Calculations on PbCdO3 (R-3) with r²SCAN shifted to the HSE06 gap yield a refractive index extrapolated to infinite wavelength of 2.34, an electronic contribution to the dielectric constant of 5.46, a n(589 nm) of 2.64, a Δn(λ → ∞) of 0.074, an optical anisotropy Δn (589 nm) of 0.155 and a direct optical absorption onset E_onset at 1 μm⁻¹ of 1.73 eV.

With r²SCAN+rVV10 shifted to the HSE06 gap, we obtain for RbK2NaBr4 (Cmcm) a refractive index extrapolated to infinite wavelength of 1.60, an electronic contribution to the dielectric constant of 2.57, a n(589 nm) of 1.63, a Δn(λ → ∞) of 0.007, an optical anisotropy Δn (589 nm) of 0.007 and an Abbe number (νd) of 37.

With r²SCAN shifted to the HSE06 gap with spin–orbit coupling, we obtain for NaTl(BF4)2 (P-3) a refractive index extrapolated to infinite wavelength of 1.43, an electronic contribution to the dielectric constant of 2.05, a n(589 nm) of 1.44, a Δn(λ → ∞) of 0.002, an optical anisotropy Δn (589 nm) of 0.002 and an Abbe number (νd) of 54.

With r²SCAN+U shifted to the HSE06 gap, we obtain for PuVO₃ (plutonium vanadium oxide) (P-1, triclinic) a refractive index extrapolated to infinite wavelength of 2.42, an electronic contribution to the dielectric constant of 5.85, a n(589 nm) of 2.64, a Δn(λ → ∞) of 0.254, an optical anisotropy Δn (589 nm) of 0.448 and a direct optical absorption onset E_onset at 1 μm⁻¹ of 2.53 eV.

Calculations on RbKZrO₃ (rubidium potassium zirconium oxide) (C2/c, monoclinic) with r²SCAN shifted to the HSE06 gap yield a refractive index extrapolated to infinite wavelength of 1.73, an electronic contribution to the dielectric constant of 2.99, a n(589 nm) of 1.76, a Δn(λ → ∞) of 0.077, an optical anisotropy Δn (589 nm) of 0.081 and an Abbe number (νd) of 40.

With r²SCAN shifted to the HSE06 gap, we obtain for SrCaMnS₃ (strontium calcium manganese sulfide) (Pnma, orthorhombic) a refractive index extrapolated to infinite wavelength of 2.24, an electronic contribution to the dielectric constant of 5.02, a n(589 nm) of 2.35, a Δn(λ → ∞) of 0.027, an optical anisotropy Δn (589 nm) of 0.040 and an Abbe number (νd) of 15.

With r²SCAN+U shifted to the HSE06 gap, we obtain for RaNiF₄ (radium nickel fluoride) (Cmc2₁, orthorhombic) a refractive index extrapolated to infinite wavelength of 1.58, an electronic contribution to the dielectric constant of 2.51, a n(589 nm) of 1.59, a Δn(λ → ∞) of 0.016, an optical anisotropy Δn (589 nm) of 0.018 and an Abbe number (νd) of 77.

Calculations on YAuSe₂ (yttrium gold selenide) (Ima2, orthorhombic) with r²SCAN shifted to the HSE06 gap yield a refractive index extrapolated to infinite wavelength of 3.31, an electronic contribution to the dielectric constant of 11.0, a n(589 nm) of 4.08, a Δn(λ → ∞) of 0.486, an optical anisotropy Δn (589 nm) of 0.914 and a direct optical absorption onset E_onset at 1 μm⁻¹ of 1.66 eV.

Calculations on BiNiRhO₆ (bismuth nickel rhodium oxide) (P4₂nm, tetragonal) with r²SCAN+U shifted to the HSE06 gap yield a refractive index extrapolated to infinite wavelength of 3.40, an electronic contribution to the dielectric constant of 11.6, a n(589 nm) of 3.23, a Δn(λ → ∞) of 0.183, an optical anisotropy Δn (589 nm) of 1.209 and a direct optical absorption onset E_onset at 1 μm⁻¹ of 1.18 eV.

With r²SCAN shifted to the HSE06 gap, we obtain for NaHgRhF₆ (sodium mercury rhodium fluoride) (P-31c, trigonal) a refractive index extrapolated to infinite wavelength of 1.70, an electronic contribution to the dielectric constant of 2.90, a n(589 nm) of 1.75, a Δn(λ → ∞) of 0.016, an optical anisotropy Δn (589 nm) of 0.014 and an Abbe number (νd) of 18.

Calculations on CsTl(SO₄)₂ (P-3, trigonal) with r²SCAN shifted to the HSE06 gap yield a refractive index extrapolated to infinite wavelength of 1.68, an electronic contribution to the dielectric constant of 2.81, a n(589 nm) of 1.70, a Δn(λ → ∞) of 0.035, an optical anisotropy Δn (589 nm) of 0.042 and an Abbe number (νd) of 32.

Calculations on La₁₂SnGe₄S₂₈ (P1, triclinic) with r²SCAN shifted to the HSE06 gap yield a refractive index extrapolated to infinite wavelength of 2.52, an electronic contribution to the dielectric constant of 6.35, a n(589 nm) of 2.69, a Δn(λ → ∞) of 0.012, an optical anisotropy Δn (589 nm) of 0.014 and a direct optical absorption onset E_onset at 1 μm⁻¹ of 2.53 eV.

Calculations on Ce₃AgS₆ (cerium silver sulfide) (Cmc2₁, orthorhombic) with r²SCAN shifted to the HSE06 gap yield a refractive index extrapolated to infinite wavelength of 4.10, an electronic contribution to the dielectric constant of 16.8, a n(589 nm) of 2.89, a Δn(λ → ∞) of 2.139, an optical anisotropy Δn (589 nm) of 0.324 and a direct optical absorption onset E_onset at 1 μm⁻¹ of 0.26 eV.

Calculations on CsAuSiS3 (C2/m) with r²SCAN+rVV10 shifted to the HSE06 gap yield a refractive index extrapolated to infinite wavelength of 2.13, an electronic contribution to the dielectric constant of 4.53, a n(589 nm) of 2.21, a Δn(λ → ∞) of 0.239, an optical anisotropy Δn (589 nm) of 0.276 and an Abbe number (νd) of 18.

Calculations on Cs₂CdSnCl₆ (cesium cadmium tin chloride) (Fm-3m, cubic) with r²SCAN+rVV10 shifted to the HSE06 gap yield a refractive index extrapolated to infinite wavelength of 1.93, an electronic contribution to the dielectric constant of 3.71, a n(589 nm) of 2.02, an Abbe number (νd) of 11, a direct optical absorption onset E_onset at 1 μm⁻¹ of 3.41 eV and a calculated onset–gap separation (E_onset − E_gap) of 0.82 eV.

With r²SCAN shifted to the HSE06 gap with spin–orbit coupling, we obtain for BiRuTe (P21/c) a refractive index extrapolated to infinite wavelength of 4.80, an electronic contribution to the dielectric constant of 23.1, a n(589 nm) of 5.08, a Δn(λ → ∞) of 0.237, an optical anisotropy Δn (589 nm) of 1.304 and a direct optical absorption onset E_onset at 1 μm⁻¹ of 0.90 eV.

With r²SCAN shifted to the HSE06 gap, we obtain for Bi3ScO6 (P21/c) a refractive index extrapolated to infinite wavelength of 2.44, an electronic contribution to the dielectric constant of 5.93, a n(589 nm) of 2.55, a Δn(λ → ∞) of 0.040, an optical anisotropy Δn (589 nm) of 0.042 and an Abbe number (νd) of 17.

Calculations on Cd(NH₃)₂B₆O₁₀N₂H₆ (Fdd2, orthorhombic) with r²SCAN+rVV10 shifted to the HSE06 gap yield a refractive index extrapolated to infinite wavelength of 1.63, an electronic contribution to the dielectric constant of 2.67, a n(589 nm) of 1.64, a Δn(λ → ∞) of 0.029, an optical anisotropy Δn (589 nm) of 0.030 and an Abbe number (νd) of 79.

Calculations on Li2Al2Si3O10·2H2O (Fdd2) with r²SCAN shifted to the HSE06 gap yield a refractive index extrapolated to infinite wavelength of 1.49, an electronic contribution to the dielectric constant of 2.22, a n(589 nm) of 1.50, a Δn(λ → ∞) of 0.010, an optical anisotropy Δn (589 nm) of 0.011 and an Abbe number (νd) of 80.

Calculations on FrNO2 (P3121) with r²SCAN shifted to the HSE06 gap yield a refractive index extrapolated to infinite wavelength of 1.63, an electronic contribution to the dielectric constant of 2.65, a n(589 nm) of 1.65, a Δn(λ → ∞) of 0.114, an optical anisotropy Δn (589 nm) of 0.123 and an Abbe number (νd) of 43.

Calculations on Na2LiUS4 (P2/m) with r²SCAN shifted to the HSE06 gap yield a refractive index extrapolated to infinite wavelength of 2.24, an electronic contribution to the dielectric constant of 5.04, a n(589 nm) of 2.38, a Δn(λ → ∞) of 0.277, an optical anisotropy Δn (589 nm) of 0.344 and a direct optical absorption onset E_onset at 1 μm⁻¹ of 2.74 eV.

With r²SCAN+rVV10 shifted to the HSE06 gap, we obtain for C12H12N4 (P21/c) a refractive index extrapolated to infinite wavelength of 1.79, an electronic contribution to the dielectric constant of 3.21, a n(589 nm) of 1.84, a Δn(λ → ∞) of 0.192, an optical anisotropy Δn (589 nm) of 0.210 and an Abbe number (νd) of 23.

Calculations on defect chalcopyrite mercury gallium selenide with r²SCAN+rVV10 shifted to the HSE06 gap yield a refractive index extrapolated to infinite wavelength of 2.72, an electronic contribution to the dielectric constant of 7.42, a n(589 nm) of 3.09, a Δn(λ → ∞) of 0.045, an optical anisotropy Δn (589 nm) of 0.035 and a direct optical absorption onset E_onset at 1 μm⁻¹ of 1.94 eV.

When KLiSO4 (P63) is measured, the refractive index is 1.4697 (hexagonal, at 656.3 nm, along c) and the size of the birefringence is 0.0006 (II, at 546.1 nm). Calculations on KLiSO₄ (lithium potassium sulfate) (P6₃, hexagonal) with r²SCAN shifted to the HSE06 gap yield a refractive index extrapolated to infinite wavelength of 1.51, an electronic contribution to the dielectric constant of 2.27, a n(589 nm) of 1.51, a Δn(λ → ∞) of 0.000, an optical anisotropy Δn (589 nm) of 0.000 and an Abbe number (νd) of 88.

When Mg2GeO4 (Fd-3m) is measured, the refractive index is 1.769 (powder, at 589 nm, grain immersion in white light). Calculations on Mg₂GeO₄ (magnesium orthogermanate) (Imma, orthorhombic) with r²SCAN shifted to the HSE06 gap yield a refractive index extrapolated to infinite wavelength of 1.74, an electronic contribution to the dielectric constant of 3.04, a n(589 nm) of 1.76, a Δn(λ → ∞) of 0.035, an optical anisotropy Δn (589 nm) of 0.037 and an Abbe number (νd) of 53.

Calculations on K3CdMn2F9 (P-3m1) with r²SCAN+U shifted to the HSE06 gap yield a refractive index extrapolated to infinite wavelength of 1.48, an electronic contribution to the dielectric constant of 2.18, a n(589 nm) of 1.49, a Δn(λ → ∞) of 0.000, an optical anisotropy Δn (589 nm) of 0.000 and an Abbe number (νd) of 60.

Calculations on KSnAsS₅ (Pbam, orthorhombic) with r²SCAN+rVV10 shifted to the HSE06 gap yield a refractive index extrapolated to infinite wavelength of 2.39, an electronic contribution to the dielectric constant of 5.73, a n(589 nm) of 2.58, a Δn(λ → ∞) of 0.024, an optical anisotropy Δn (589 nm) of 0.021 and a direct optical absorption onset E_onset at 1 μm⁻¹ of 2.67 eV.

With r²SCAN shifted to the HSE06 gap, we obtain for RbLa₃F₁₀ (rubidium lanthanum fluoride) (Fm-3m, cubic) a refractive index extrapolated to infinite wavelength of 1.52, an electronic contribution to the dielectric constant of 2.33, a n(589 nm) of 1.53, an Abbe number (νd) of 89, a direct optical absorption onset E_onset at 1 μm⁻¹ of 9.00 eV and a calculated onset–gap separation (E_onset − E_gap) of 0.28 eV.

Calculations on clinopyroxene LiCrGe₂O₆ (P2₁/c, monoclinic) with r²SCAN+U shifted to the HSE06 gap yield a refractive index extrapolated to infinite wavelength of 1.83, an electronic contribution to the dielectric constant of 3.36, a n(589 nm) of 1.86, a Δn(λ → ∞) of 0.017, an optical anisotropy Δn (589 nm) of 0.019 and an Abbe number (νd) of 43.

Calculations on C8H16CuN2O5 (Pmmn) with r²SCAN+rVV10 shifted to the HSE06 gap yield a refractive index extrapolated to infinite wavelength of 1.66, an electronic contribution to the dielectric constant of 2.75, a n(589 nm) of 1.69, a Δn(λ → ∞) of 0.030, an optical anisotropy Δn (589 nm) of 0.062 and an Abbe number (νd) of 27.

With r²SCAN+rVV10 shifted to the HSE06 gap, we obtain for Rb₃SnBr₆ (rubidium tin bromide) (R-3, rhombohedral) a refractive index extrapolated to infinite wavelength of 1.82, an electronic contribution to the dielectric constant of 3.30, a n(589 nm) of 1.84, a Δn(λ → ∞) of 0.002, an optical anisotropy Δn (589 nm) of 0.032 and a direct optical absorption onset E_onset at 1 μm⁻¹ of 1.27 eV.

Calculations on Y2W2O9 (P-1) with r²SCAN shifted to the HSE06 gap yield a refractive index extrapolated to infinite wavelength of 2.14, an electronic contribution to the dielectric constant of 4.59, a n(589 nm) of 2.20, a Δn(λ → ∞) of 0.171, an optical anisotropy Δn (589 nm) of 0.197 and an Abbe number (νd) of 29.